Computed values

Compound & Space group & System & experiment & Method & Remark & Result \\
\hline
monoclinic La$_{3}$Rb$_{3}$S$_{3}$SeTe$_{2}$ & Cm & - & - & SevenNet-0 (machine-learned potential) & - & bulk modulus K 27 GPa \\
K2MoOBr5 & I4mm & - & - & MACE-MPA-0 (machine-learned potential) & doubtful: it relaxed to a cell whose proportions differ from the given one's by over 8% & volume 33 Å3/atom \\
Mg2Si & Fm-3m & - & volume 21.22 Å³/atom (diffraction) & HISS & - & volume 21 Å3/atom \\
tetragonal CoCu$_{2}$NPd & P4/mmm & -1.5% (001) biaxial strain & - & AM05 & doubtful & density of states within about 0.2 eV of the Fermi energy 0.684 states/eV per atom; strain-induced change in total energy 5.235 meV per atom \\
TiGeO4 & I-4m2 & -2.4% biaxial strain in the (001) plane & - & PBEsol & doubtful & phonon thermal conductivity κ$_{ph}$ in the plane normal to c at 300 K 19.74 W/(m·K); lattice thermal conductivity (κ$_{xx}$ + κ$_{yy}$ + κ$_{zz}$)/3 at 300 K with one isotope per element 16.87 W/(m·K) \\
tetragonal ordered Sr$_{0.75}$Ca$_{0.25}$Cl$_{2}$ & I4/mmm & - & - & LDA & - & computed energy band gap 4.8 eV \\
orthorhombic GeTe (germanium telluride) & Cmc2$_{1}$ & - & GeTe (R3m): density 6.14 g/cm³ & r2SCAN+rVV10 & - & crystal density 5.384 g/cm3; average nearest-neighbor distance 2.559 Å; unit-cell parameter a 3.943 Å; unit-cell parameter c 4.254 Å; mean Ge-site bond distance (CN = 4) 2.559 Å \\
FrKF2 & R-3m & -3.6% biaxial strain in the (0001) plane & - & r2SCAN+SOC & - & computed lowest direct bandgap 5.985 eV \\
orthorhombic Sr$_{2}$PbO$_{4}$ (strontium orthoplumbate) & Pbam & - & - & PET-MAD-S 1.6+D3(BJ) (machine-learned potential) & - & mean κ$_{lat}$ (T = 300 K) 7.011 W/(m·K); lattice thermal conductivity (κ$_{xx}$ + κ$_{yy}$ + κ$_{zz}$)/3 at 300 K with one isotope per element 7.027 W/(m·K) \\
rhombohedral BSeTa & R-3m & - & - & r2SCAN+D3(BJ) & - & E$_{f}$ -0.9 eV per atom \\
orthorhombic AgIn$_{2}$Zn & Amm2 & - & - & PBEsol & - & E$_{f}$ 0.0 eV per atom \\
hexagonal ordered W$_{0.5}$Mo$_{0.5}$S$_{2}$ & P-6m2 & +1.5% (0001) biaxial strain & unstrained W0.5Mo0.5S2 (alloy, P63/mmc): band gap 1.4 eV (photoluminescence at ambient conditions) & PBEsol+DMFT & - & computed energy band gap 0.6 eV \\
Fr2TlScCl6 & Fm-3m & - & - & r2SCAN & - & computed energy band gap 3.8 eV \\
CdAlSiN3 & P21 & +3% biaxial strain in the (100) plane, other dimensions held & - & SevenNet-0 (machine-learned potential) & - & strain-induced change in total energy 26.27 meV per atom; average of the two in-plane principal stresses (tension taken as positive) 11.35 GPa \\
rhombohedral BeCd$_{2}$S$_{4}$Zn & R3m & +2.4% strain applied along the [11-20] axis & - & MGGAC & - & computed lowest direct bandgap 2.526 eV \\
ScAgAlSn & Pmmm & - & - & HSE06 & - & transverse wave speed c$_{T}$ in a polycrystalline solid 2.673 km s⁻¹; Θ$_{D}$ (elastic) 328.8 K \\
orthorhombic ordered Sc$_{0.4}$Ga$_{0.6}$N & Imm2 & - & - & r2SCAN & - & hole effective mass m$_{h}$* harmonically averaged over directions 0.767 m₀ \\
tetragonal BaGeMn & P4/nmm & (100) in-plane biaxial strain of -3%, no out-of-plane cell relaxation & unstrained BaGeMn (P4/nmm): ordered moment 3.7 μB (powder, for Mn, neutron diffraction) & PBEsol & - & density of states within about 0.2 eV of the Fermi energy 0.895 states/eV per atom; spin polarization near the Fermi level -36.62 %; largest atomic spin magnetic moment 2.320 μ_B; strain-induced change in total energy 9.919 meV per atom; average of the two in-plane principal stresses (tension taken as positive) -1.950 GPa \\
monoclinic HgK$_{2}$O$_{4}$Pb & P2/m & - & - & HISS+SOC & - & volume 15 Å3/atom \\
tetragonal NiSn$_{2}$YZn & I-4m2 & using the YZnNiGe$_{2}$ cell parameters & - & HSE06 & - & density of states within about 0.2 eV of the Fermi energy 0.158 states/eV per atom \\
rhombohedral Ge$_{4}$NiPt$_{3}$Zr$_{4}$ & R3m & - & - & HSE06 & - & computed energy band gap 1.2 eV \\
trigonal selenium & - & +2% strain applied along the [0001] axis & unstrained Se (P3221): volume 27.10 Å³/atom (diffraction) & rVV10 & - & volume 27 Å3/atom \\
TiAl4 & R-3m & - & - & r2SCAN & - & unit-cell parameter a 2.911 Å; unit-cell parameter c 33.42 Å; crystal density 3.165 g/cm3; average nearest-neighbor distance 2.777 Å \\
tetragonal Cu$_{2}$O$_{2}$Sr & I4$_{1}$/amd & -0.8% strain applied along the [110] axis & - & r2SCAN+D4 & doubtful: the differences between the cells may be largely numerical noise or rounding & ε$_{∞}$ (isotropic average) 5.609 \\